DFT results

PdPt3Se8 (R-3, No. 148) | optB88-vdW | theoretical band gap: 0.0 eV
BaCa2Ag2Ga2 (R-3m, No. 166) | rSCAN | theoretical band gap: 0.0 eV
CGa4Cl6O (R3m, No. 160) | HSE06+D3 | theoretical band gap: 3.7 eV
Hf5MnCo4 (P4/mmm, No. 123) | HSE | theoretical band gap: 0.0 eV
CBr3F3Ge (C2/m, No. 12) | HSE06+D3 | theoretical band gap: 4.9 eV
VWB4 (Pmmm) | PBEsol+DMFT | theoretical band gap: 0.0 eV
NiAs-type TiTe (P63/mmc, No. 194), under 4.5 GPa pressure | GGA-PBEsol | theoretical band gap: 0.0 eV
Li2HgSiSSe3 (P1), P1 order with 67% unlike pairs | PBE0 | theoretical band gap: 3.7 eV
TeAsCl (P3m1, No. 156) | GW (G₀W₀@r2SCAN) | theoretical band gap: 1.9 eV
Na3ScCl6 (R3, No. 146) | r2SCAN0 | theoretical band gap: 6.9 eV
K2PdBr6 (R-3, No. 148) | BEEF-vdW | theoretical band gap: 0.7 eV
H2MgF4 (C2/m) | SCAN0 | theoretical band gap: 10.0 eV
ZrSnTe10 (Amm2, No. 38), under 8 GPa pressure | DFT-LDA | theoretical band gap: 0.0 eV
wolframite-type MgWO4 (P2/c), -0.5% uniaxial strain along [010] | RS-DDH | theoretical band gap: 5.5 eV; vs expt.: unstrained MgWO4 (wolframite, monoclinic, P2/c): band gap = 4.06 eV
SbOBr (P4/nmm) | HSE03 | theoretical band gap: 2.2 eV
K2TeBr6 (I4/m) | DD-RSH-CAM | theoretical band gap: 3.8 eV; vs expt.: K2TeBr6 (P21/c): optical gap = 2.17 eV (optical)
W3VS7Te (P3m1), spins alternating (10-10) planes | r2SCAN+D3(BJ) | theoretical band gap: 0.0 eV
Ba3SiS4O (R3m, No. 160), under 1 GPa pressure | MVS | theoretical band gap: 3.6 eV
Cu2PtNiAl4 (Imma, No. 74) | DFT-LDA | theoretical band gap: 0.0 eV
Mg2HgZnSe4 (R3m) | vdW-DF-cx | theoretical band gap: 0.8 eV
BaCaCuZn4Ge3 (P-4m2, No. 115), (001)-plane biaxial strain: +3% | HSE | theoretical band gap: 0.0 eV
PbCuSbTe3 (P21/m, No. 11), constrained to the BaCuSbTe3 lattice | SG4 | theoretical band gap: 0.2 eV
CsAlAsH (P3m1, No. 156), (0001)-plane biaxial strain: +0.8% | SCAN | theoretical band gap: 2.2 eV
W3Mo3Pt2 (P-4m2), +1.2% biaxial strain in the (001) plane | GGA-PBEsol | theoretical band gap: 0.0 eV
Pb4ZnSeTe4 (Cm, No. 8) | r²SCAN | theoretical band gap: 0.9 eV
MgTa4InC2 (P-6m2, No. 187) | vdW-DF-cx | theoretical band gap: 0.0 eV
Sn2SeTe (Cm, No. 8), -1% uniaxial strain parallel to [100] | HSE | theoretical band gap: 0.8 eV
SrMnIrAs2 (F222, No. 22) | r²SCAN | theoretical band gap: 0.0 eV
TaNbC2 (P-6m2, No. 187), under 20 GPa pressure | HSE | theoretical band gap: 0.0 eV
Zr8W (I4/mmm, No. 139), (001)-plane biaxial strain: -0.5% | HSE12 | theoretical band gap: 0.0 eV
InGa5BP7 (R3m, No. 160) | GW (G₀W₀@HSE06) | theoretical band gap: 1.0 eV
V8CrMo3 (C2/m), +0.5% biaxial strain in the (100) plane | GGA-PBEsol | theoretical band gap: 0.0 eV